First-principles data

scheelite-type MoCaO4 (single point on the r2SCAN geometry) was studied in PBE0, where its calculated least direct gap equals 5.66 eV. Experimentally, MoCaO4 (I41/a) has a band gap of 3.79 eV (tetragonal scheelite, powder, UV-vis diffuse reflectance). KClO4 (space group #62) was studied in HSEsol, where its calculated least direct gap equals 8.16 eV. Experimentally, it has a band gap of 6.0 eV (approximate value). KNb3O8 (space group Cmcm) was studied in B3LYP, where its calculated least direct gap equals 4.63 eV. KB3O5 (space group P21/c) was studied in RPBE, where its calculated least direct gap equals 5.24 eV. Within r2SCAN-L, rutile MgF2 (space group P42/mnm) is found to have a calculated least direct gap of 7.60 eV. As measured, it has a band gap of 12.4 eV (reflectance). Within r2SCAN+D3, AuRbI3 (space group #12) is found to have a calculated least direct gap of 0.74 eV. Within QSGW with the vertex, ferroelectric TaLiO3 (space group #161) (single point on the r2SCAN geometry) is found to have a calculated least direct gap of 6.66 eV. In the lab, it shows a smallest direct gap of 4.9 eV (298 K). Within r2SCANh, rock-salt BaS (using the r2SCAN-rVV10 relaxed structure) is found to have a calculated least direct gap of 3.25 eV. When BaS (Fm-3m) is measured, the smallest direct gap is 3.94 eV (NaCl type, single crystal, 2 K, direct gap at X point). orthorhombic BaI2 (space group #62) was studied in HSE06, corrected for spin-orbit coupling, where its calculated least direct gap equals 4.07 eV. Within PBE+D3, olivine-type Cd2GeO4 (space group #62) is found to have a calculated least direct gap of 1.15 eV. Cd3Cs2Te4 (space group #72) was studied in r2SCAN0, where its calculated least direct gap equals 3.42 eV. Measurements on it find a band gap of 2.45 eV (direct). Within AM05, VLaO4 (space group #14) is found to have a calculated least direct gap of 3.63 eV. Within DFT-HSE06, vacancy-ordered double perovskite Rb2SnBr6 (space group Fm-3m) (on the r2SCAN+rVV10 structure) is found to have a calculated least direct gap of 2.24 eV. SnAg2BaS4 (space group #23) was studied in DFT-HSE06, where its calculated least direct gap equals 2.10 eV.